TlGaSSe (P4/mmm) by PBE (remark: without LO-TO splitting) -> highest zone-center phonon 179 cm-1
ZrCl4 (P2/c), -3% uniaxial strain along [100], other dimensions held by PBE+D3(BJ) (remark: without LO-TO splitting) -> highest zone-center phonon 400 cm-1
magnesium silicon nitride (P3m1), under 12 GPa pressure by SCAN (remark: without LO-TO splitting) -> highest zone-center phonon 1106 cm-1 [experimental value: MgSiN2 (wurtzite-derived orthorhombic, Pna21) at ambient pressure: highest zone-centre phonon = 1026 cm⁻¹ (powder, Raman)]
fluorite-type CoSi2 (Fm-3m), +1% uniaxial strain along [111] by PBE (remark: without LO-TO splitting) -> highest zone-center phonon 329 cm-1
TiAl2 (Cmmm) by EAM (force field) (remark: without LO-TO splitting) -> highest zone-center phonon 399 cm-1
V4GeSn3 (P2/m) by PET-OMat-S (machine-learned potential) (remark: without LO-TO splitting) -> highest zone-center phonon 333 cm-1
NbV (Cmmm), [100]–[001] shear strain: +0.75% by PBEsol (remark: without LO-TO splitting) -> highest zone-center phonon 228 cm-1
PtPdAu2 (P2/m) by PET-MAD-S 1.6 (machine-learned potential) (remark: without LO-TO splitting) -> highest zone-center phonon 184 cm-1
LiCd2 (P6/mmm), keeping the LiAg2 lattice by PBEsol (remark: without LO-TO splitting) -> highest zone-center phonon 283 cm-1
Al2TaNbO8 (Imm2) by PET-OMat-S (machine-learned potential) (remark: without LO-TO splitting) -> highest zone-center phonon 841 cm-1
zinc-blende InSb (F-43m) by PBE (remark: without LO-TO splitting) -> highest zone-center phonon 166 cm-1 [experimental value: highest zone-centre phonon = 179.5 cm⁻¹ (300 K, THz-TDS and far-FTIR reflectivity)]
PbSrTi2O6 (P4mm) by r2SCAN (remark: without LO-TO splitting) -> highest zone-center phonon 789 cm-1
Pb2ZrTiO6 (P4/mmm) by PBE (remark: without LO-TO splitting) -> highest zone-center phonon 708 cm-1
Li6CSe (P-6m2) by PBE (remark: without LO-TO splitting) -> highest zone-center phonon 532 cm-1
NaPAsI (P4mm) by PBEsol (remark: without LO-TO splitting) -> highest zone-center phonon 508 cm-1
MgCdW2O8 (P2) by CHGNet 0.3.0 (machine-learned potential) (remark: without LO-TO splitting) -> highest zone-center phonon 839 cm-1
ScYN2 (P2/m) by PET-OMAD-S (machine-learned potential) (remark: without LO-TO splitting) -> highest zone-center phonon 629 cm-1
wurtzite beryllium oxide, [0001]–[11-20] shear strain: +1.12% by PBEsol (remark: without LO-TO splitting) -> highest zone-center phonon 872 cm-1 [experimental value: unstrained BeO (bromellite, P63mc): highest zone-centre phonon = 1097 cm⁻¹ (Raman)]
Zn4SSe2Te (Pm) by Stillinger-Weber (force field) (remark: without LO-TO splitting) -> highest zone-center phonon 426 cm-1
MoNi (P4/mmm), biaxially strained by +0.8% in the (001) plane by LDA (remark: without LO-TO splitting) -> highest zone-center phonon 246 cm-1
InGa2AlO6 (R3) by SevenNet-0 (machine-learned potential) (remark: without LO-TO splitting) -> highest zone-center phonon 641 cm-1
B2 HfOs by PBEsol (remark: without LO-TO splitting) -> highest zone-center phonon 156 cm-1
CdHgSe2 (P-4m2) by LDA (remark: without LO-TO splitting) -> highest zone-center phonon 189 cm-1
tin diselenide, 2D sheet, biaxially strained in plane by +2.4% by PBE (remark: without LO-TO splitting) -> highest zone-center phonon 238 cm-1